Computed values

When monoclinic CuCdAlTe3 (010) (space group Cm, no. 8) is calculated with r2SCAN+rVV10, the surface energy is 0.5 J/m². When tetragonal W2Al (105) (space group I4/mmm, no. 139) is calculated with r²SCAN, the surface energy is 2.7 J/m². We ran r2SCAN+rVV10 on orthorhombic Sr2Sn (102) (space group Pnma, no. 62) and found that its surface energy is 0.7 J/m². When Tl2Mg(CO3)2 (space group R-3) is calculated with HSE06, the calculated band gap is 3.6 eV. We ran HSE06 on BaCdP (space group C2/m) and found that its calculated band gap is 0.9 eV. When orthorhombic NdNiP2 (space group Pnma, no. 62) is calculated with r²SCAN, the density is 6.17 g/cm³, the energy above competing phases is 73 meV/atom and the states at Fermi level is 0.69 per eV per atom. We ran HSE06 on orthorhombic HoSBr (space group Pmmn, no. 59) (remark: 4f levels left out) and found that its calculated band gap is 3.8 eV. We ran the study of adsorption in HSE06 (starting from r2SCAN's structures) on tetragonal Nb5Si4 (110) (space group P4_12_12, no. 92) and found that its adsorption energy of O by HSE06 is -1.816 eV. We ran r²SCAN on the (011) surface of SrLaNiRuO6 (space group Pc) (remark: may be polar) and found that its surface energy is 1.3 J/m². When CaSi2 (P-3m1) is measured, the volume is 22.25 Å³/atom (diffraction). When 3R-CaSi2 is calculated with r²SCAN, the volume is 22 Å³ per atom. We ran r2SCAN+rVV10 on 6R-CaGe2 and found that its shear modulus is 40 GPa and its Young's modulus is 98 GPa. As measured, Ga2AlN3 (alloy, P63mc) has a band gap of 4.09 eV (film, photoluminescence peak). When Ga2AlN3 (space group Cmc21) is calculated with HSE06, the calculated least direct gap is 4.02 eV, the density is 5.23 g/cm³ and the energy above competing phases is 2 meV/atom. We ran the study of doping limits (r2SCAN+rVV10, against HSE06's band edges) on tetragonal ordered Cu2Cd0.5Zn0.5SnS4 (space group P-42m, no. 111) and found that its n-type doping limit below the conduction-band bottom is 0.449 eV and its p-type doping limit above the valence-band top is 0.20 eV. As measured, CdGa2Se4 (I-4) has a smallest direct gap of 2.32 eV (thiogallate, 300 K, allowed transition, optical), a band gap of 2.43 eV (defect chalcopyrite, 298 K) and a density of 5.32 g/cm³ (defect chalcopyrite). When defect chalcopyrite CdGa2Se4 is calculated with HSEsol, the calculated least direct gap is 2.37 eV, the calculated band gap with spin-orbit coupling is 2.22 eV, the density is 5.34 g/cm³ and the energy above competing phases is -19 meV/atom. Measurements on MgSb2O6 (P42/mnm) find an optical gap of 4.05 eV (the middle of three measurements from 3.86 to 4.3 eV, at an unstated temperature). Measurements on MgSb2O6 (bystromite, P42/mnm) find a density of 5.7 g/cm³ (natural mineral). When trigonal MgSb2O6 (space group P-31m, no. 162) is calculated with HSE06, the calculated least direct gap is 4.47 eV, the density is 5.75 g/cm³ and the energy above competing phases is 66 meV/atom. We ran r2SCAN+rVV10 on Sc6SbSe5 (space group C2/m) and found that its shear modulus is 46 GPa and its Young's modulus is 117 GPa. We ran DD-RSH-CAM with spin-orbit coupling on monoclinic CdAl4As4S (space group Cm, no. 8) and found that its calculated excess of the least direct gap over the band gap by DD-RSH-CAM is 0.25 eV. When orthorhombic Y3Ni2Zn9 (space group Immm, no. 71) is calculated with r²SCAN, the density is 6.89 g/cm³, the energy above competing phases is 35 meV/atom, the cohesive energy is 2.87 eV/atom and the states at Fermi level is 0.59 per eV per atom. We ran r²SCAN on tetragonal Cd5OS4 (space group I-4, no. 82) and found that its net magnetic moment is 0.0 μB per atom. When orthorhombic YCrGeO5 (space group Pbam, no. 55) is calculated with HSE06 (on a learned potential's structures, which DFT didn't relax again where its forces were small, with any size correction from that potential's own relaxations, and in HSE06's lattice), the migration barrier for interstitial Cu along the easiest path, by HSE06 is 1.154 eV. When orthorhombic Rb2HgSe2 (space group Ibam, no. 72) is calculated with r2SCAN+rVV10, the net magnetic moment is 0.0 μB per atom. In the lab, Ca3Ti2O7 (Cmc21) shows a band gap of 3.94 eV (single crystal, 300 K, optical absorption). We ran HSE06 on tetragonal Ca3Ti2O7 (space group I4/mmm, no. 139) and found that its calculated band gap is 3.4 eV. We ran the study of adsorption in HSE06 (starting from r2SCAN's structures) on the (0001) surface of ilmenite-type ZnGeO3 (space group R-3) and found that its adsorption energy of H2O by HSE06 is -0.65 eV, its adsorption energy of NH3 by HSE06 is -0.74 eV and its adsorption energy of H2O less that of NH3 by HSE06 is 0.08 eV. We ran r²SCAN on the (100) surface of SnIrSe (space group P21) and found that its surface energy is 0.9 J/m². When triclinic Ag8Hg16In7ZrSe32 (01-1) (space group P1, no. 1) is calculated with r2SCAN+rVV10, the surface energy is 0.4 J/m². We ran r²SCAN on orthorhombic ZrRhCu2 (space group Pmmn, no. 59) and found that its net magnetic moment is 0.0 μB per atom. We ran HSE06, as a correction to r2SCAN+rVV10 on monoclinic HgAu2SnTe2Se2 (001) (space group C2, no. 5) and found that its ionisation energy by HSE06 at the most stable face is 5.62 eV and its electron affinity by HSE06 is 4.07 eV. We ran r²SCAN on tetragonal ordered Hf0.8Zr0.2C (space group I4/m, no. 87) and found that its shear modulus is 189 GPa and its Young's modulus is 450 GPa. We ran r²SCAN on rhombohedral Y3Pd4 (space group R-3, no. 148) and found that its volume is 21 Å³ per atom. When cubic PdIn2 (111) (space group Fm-3m, no. 225) is calculated with r2SCAN+rVV10, the work function is 4.2 eV. We ran r²SCAN on rhombohedral Zr5Sn2C3 (space group R-3m, no. 166) and found that its elongation of the equilibrium shape is 1.18, its flatness of the equilibrium shape is 1, its share of the equilibrium shape on its main form of face is 40 %, its mean surface energy of the equilibrium shape is 1.829 J/m², its formation energy of a 5 nm particle is -0.671 eV per atom and its sphericity of the equilibrium shape is 0.92. When cubic Ti2Rh6B (space group Fm-3m, no. 225) is calculated with r²SCAN, the bulk modulus is 251 GPa.